At the HSE06@PBE level, rhombohedral LiBiO3 (R-3c, no. 167) shows a calculated band gap of 1.69 eV. Measurements on LiBiO3 (Pccn) find an optical gap of 1.7 eV (diffuse reflectance).

At the DFT-LDA level, InSn4 (Ccce) shows a calculated band gap of 0.00 eV.

At the r²SCAN level, Cu2Al3 (P-3m1) shows a calculated band gap of 0.00 eV.

At the GGA-PBEsol level, hexagonal MnTe (P63/mmc, no. 194) (remark: not the ground state) shows a calculated band gap of 0.00 eV. When it is measured, the band gap is 1.3 eV (roughly, an indirect gap, at liquid-helium temperature, on a bulk sample).

At the HSE level, monoclinic HfSnO4 (P2/c, no. 13) shows a calculated band gap of 4.86 eV.

At the HSE06@PBE level, the (010) surface of SnGe2SeTe2 (Cm) (6.3 Å film) shows a calculated band gap of 1.22 eV.

According to PBE0, a (100)-oriented surface of tetragonal ordered Al0.5Ga0.5N (P-4m2, no. 115) (7.9 Å film) has a calculated band gap of 3.81 eV.

At the HSE level, triclinic NbSeS (P-1, no. 2) shows a calculated band gap of 0.00 eV.

At the GGA-PBEsol level, L12 TaCo3 (Pm-3m, no. 221) shows a calculated band gap of 0.00 eV.

According to GGA-PBE, a (010)-oriented surface of monoclinic SiCO4 (Cc, no. 9) (3.9 Å film) has a calculated band gap of 5.97 eV.

At the HSE06@PBE level, a (111)-oriented surface of cubic C (Fd-3m, no. 227) (14.4 Å film, hydrogen-capped) shows a calculated band gap of 3.32 eV. As measured, C (diamond, Fd-3m) has a band gap of 5.47 eV (undoped).

At the HSE06@PBE level, a freestanding sheet of monoclinic ordered W0.5Mo0.5Te2 (C2/m, no. 12) (3 layers) shows a calculated band gap of 1.19 eV.

According to WC, Cd2ZnTe3 (C2) has a calculated band gap of 0.76 eV.

According to GGA-PBE, a (110)-oriented surface of orthorhombic NaFeF3 (Cmcm, no. 63) (6.0 Å film) has a calculated band gap of 0.37 eV.

According to GGA-PBE, a (001)-oriented surface of rock salt YSb (9.2 Å film) has a calculated band gap of 0.00 eV.

At the HSE level, a freestanding sheet of trigonal MoSeTe (P3m1, no. 156) (1 layer) shows a calculated band gap of 1.88 eV.

At the rSCAN level, a freestanding sheet of rhombohedral GeBi2Te4 (R3m, no. 160) (1 layer) shows a calculated band gap of 0.61 eV. When bulk GeBi2Te4 (R-3m) is measured, the band gap is 0.2 eV (0 K).

At the revPBE level, a (10-10)-oriented film of NaHg2 (about 14 Å thick, with In for the outermost Hg) shows a calculated band gap of 0.00 eV.

According to GGA-PBE, HfZrO4 (Cmmm) has a calculated band gap of 3.59 eV.

At the PBE+D3(BJ) level, rhombohedral Zn2PI (R3m, no. 160) shows a calculated band gap of 0.86 eV.

According to r²SCAN, a (010)-oriented surface of orthorhombic W2MoSi6 (Fmmm, no. 69) (3.9 Å film) has a calculated band gap of 0.00 eV.

According to GGA-PBE, a (100)-oriented film of IrRh5 (about 13 Å thick ({111} on the underlying cubic axes), with Pt for the outermost Rh) has a calculated band gap of 0.00 eV.

At the HSE06@PBE level, a (110)-oriented surface of cubic GaN (6.4 Å film) shows a calculated band gap of 2.63 eV. Experimentally, bulk GaN (zincblende, F-43m) has a band gap of 3.28 eV.

At the r²SCAN level, a (11-20)-oriented surface of rhombohedral InGaSe3 (R3c, no. 161) (3.4 Å film) shows a calculated band gap of 0.82 eV.

At the vdW-DF-cx level, a (10-10)-oriented surface of hexagonal ordered Mg0.5Zn0.5Se (P63mc, no. 186) (7.1 Å film) shows a calculated band gap of 1.79 eV.

At the r²SCAN level, monoclinic Mo2ZrTi2N5 (C2/m, no. 12) shows a calculated band gap of 0.00 eV.

At the PW91 level, WTe2 (Pmn21) shows a calculated band gap of 0.00 eV. Experimentally, WTe2 (1T' monolayer, Pmn21) has a band gap of 0.06 eV (monolayer, film, doped, ARPES).

At the HSE06@PBE level, orthorhombic LiC (Immm, no. 71) shows a calculated band gap of 4.57 eV.

At the HSE03 level, a (111)-oriented surface of vacancy-ordered double perovskite Cs2SnI6 (6.7 Å film) shows a calculated band gap of 1.21 eV.

According to HSE06@PBE, zinc blende GaAs has a calculated band gap of 0.84 eV. Experiment gives it a band gap of 1.4 eV (cubic, 298 K).

According to RPBE, tetragonal W14TaMo (I-42m, no. 121) has a calculated band gap of 0.00 eV.

According to DFT-LDA, a (110)-oriented surface of α-Sn (Fd-3m, no. 227) (18.8 Å film, hydrogen-capped) has a calculated band gap of 0.00 eV. In the lab, bulk Sn (α (gray tin), Fd-3m) shows a band gap of 0.0 eV (zero-gap).